Calculated properties

InI2F (I4/m) was studied in r2SCAN+rVV10, where its volume equals 44.0 Å³/atom. Within r2SCAN+rVV10, cubic PtZnSn (F-43m) is found to have a width of the hyperbolic range of photon energy of 0.00 eV, a chroma C* of 40, a lightness L* of 89, a redness a* of -2, a yellowness b* of 40 and a least plasma energy over polarisations of 8.18 eV. NdIrPt2Be2 (P6/mmm) was studied in r2SCAN+rVV10, where its spin polarisation of the current, negative for the minority spin equals 0.0 %, its root-mean-square Fermi velocity equals 6.54 10⁵ m/s, its lowest plasma frequency of any direction equals 3.35 eV, its resistivity times mean free path equals 14.0 10⁻¹⁶ Ω m², its resistivity times mean free path, along the best axis equals 7.3 10⁻¹⁶ Ω m² and its resistivity times mean free path, along the worst axis equals 26.1 10⁻¹⁶ Ω m². tetragonal lithium zinc thiophosphate (I-4) was studied in r2SCAN+rVV10, where its hole mass in the heaviest direction equals 1.33 mₑ, its holes' distance to the next band at their edge equals 0.72 eV, its least vertical distance from the electrons' band to the next, near its edge equals 1.04 eV and its holes' least distance to the next band, among the states near their edge equals 0.51 eV. Within HSE06 hybrid DFT, AgVO3 (R3c) is found to have a theoretical band gap of 2.81 eV. TlGaTe2 (I4/mcm) was studied in HSE06 hybrid DFT, where its theoretical band gap equals 0.90 eV. When it is measured, the band gap is 0.84 eV (thermal gap from electrical transport). LiGaGe-type lithium zinc antimonide was studied in r2SCAN meta-GGA, where its density-of-states mass of the electrons equals 0.94 mₑ, its electron mass in the lightest direction equals 0.22 mₑ, its electron mass in the heaviest direction equals 0.73 mₑ, its electrons' distance to the next band at their edge equals 0.48 eV, its density-of-states mass of the holes equals 0.50 mₑ and its hole mass in the lightest direction equals 0.10 mₑ. monoclinic Nb2WHTe6 (Cm) was studied in r2SCAN meta-GGA, where its net moment equals 0.00 μB/atom.